crystal & symmetry & method & remark & result & experimental value \\
\hline
Mg₆Cr₂RhV₉O₂₄ & P1̄ & r2SCAN+U & - & largest local moment 2.41 Bohr magnetons; Js 0.31 T; energy change from FM to the most stable non-FM ordering -16 meV per magnetic atom & - \\
Na₂NiGa₆Al₂₀O₄₁ & C2/m & r2SCAN & - & largest local moment 1.62 Bohr magnetons; energy change from FM to the most stable non-FM ordering -8 meV per magnetic atom & - \\
Sr₂₀Ge₁₁ & Amm2 & r2SCAN & the magnetic order is undecided & largest local moment 0.03 Bohr magnetons; Js 0.02 T; abs(P(EF)) 72 % & - \\
alpha-NaFeO2 & R-3m & r2SCAN+U+rVV10 & - & largest local moment 4.02 Bohr magnetons; Js 0.00 T; energy change from FM to the most stable non-FM ordering -1 meV per magnetic atom & saturation moment per atom = 1.25 μB (in a saturating field, pulsed-field magnetization to 25 T); NaFeO2 (β, Pna21): ordered moment = 4.2 μB (for Fe, 290 K) \\
Th₃PaAl₈ & P6/mmm & r2SCAN & the magnetic order is undecided & largest local moment 0.92 Bohr magnetons; Js 0.04 T; abs(P(EF)) 16 %; energy change from FM to the most stable non-FM ordering 1 meV per magnetic atom & - \\
Ba₅Ru₄O₁₅ & R3̄m & r2SCAN & - & largest local moment 1.30 Bohr magnetons; Js 0.00 T & - \\
LaMn3(SeO2F)(SeO3)7 & P1 & HSE06 & the magnetic order is undecided & largest local moment 2.60 Bohr magnetons; Js 0.06 T; energy change from FM to the most stable non-FM ordering -1 meV per magnetic atom & - \\
CeMnSi & P4/nmm & r2SCAN & - & largest local moment 3.60 Bohr magnetons; Js 0.00 T; abs(P(EF)) 0.00 % & - \\
Rb3Nb8O12 & P4mm & r2SCAN & the magnetic order is undecided & largest local moment 0.12 Bohr magnetons; Js 0.01 T; abs(P(EF)) 1 % & - \\
LiCo₆Ni₄ & P3̄m1 & r2SCAN & the magnetic order is undecided & largest local moment 1.91 Bohr magnetons; Js 1.30 T; abs(P(EF)) 61 %; energy change from FM to the most stable non-FM ordering 1 meV per magnetic atom & - \\
MnAl₃₀SiO₄₈ & P1 & r2SCAN & the magnetic order is undecided & largest local moment 4.01 Bohr magnetons; Js 0.09 T; energy change from FM to the most stable non-FM ordering 0.0 meV per magnetic atom & - \\
VAsO₄ & Cmcm & HSE06 & - & largest local moment 1.51 Bohr magnetons; Js 0.00 T; energy change from FM to the most stable non-FM ordering -21 meV per magnetic atom & - \\